Q: What does DFT-r2SCAN give for Mn2AlSb (space group P21) (remark: doubtful: it includes the strain energy of another functional's geometry)?
A: The formation energy is -0.01 eV per atom.

Task: estimate the DFT-PBEsol result for Ag3Cu3Sn2 (space group No. 25).
Answer: formation energy 0.03 eV per atom

Q: What does DFT-PBEsol give for Fe2CoAu (space group No. 47)?
A: The formation energy is 0.11 eV per atom.

Q: What does PET-MAD-S 1.6 (machine-learned potential) give for WPdSi (space group No. 62) (remark: doubtful: it relaxed to a cell whose proportions differ from the given one's by over 8%)?
A: The formation energy is -0.19 eV per atom.

Task: estimate the PET-OMat-S (machine-learned potential) result for Sn3S2Se4 (space group No. 12) (remark: doubtful: it includes the strain energy of another functional's geometry).
Answer: formation energy -0.34 eV per atom

Q: What does DFT-PBE give for Ti2CoNiSi2 (space group Pmn21)?
A: The formation energy is -0.81 eV per atom.

Task: estimate the SevenNet-0 (machine-learned potential) result for Ti2SiO6 (space group No. 5).
Answer: formation energy -2.98 eV per atom

Q: What does DFT-PBE give for AlB2-type MgB2 (space group P6/mmm)?
A: The formation energy is -0.13 eV per atom.
As measured, it has a formation enthalpy of -55.66 kJ/mol (calorimetry).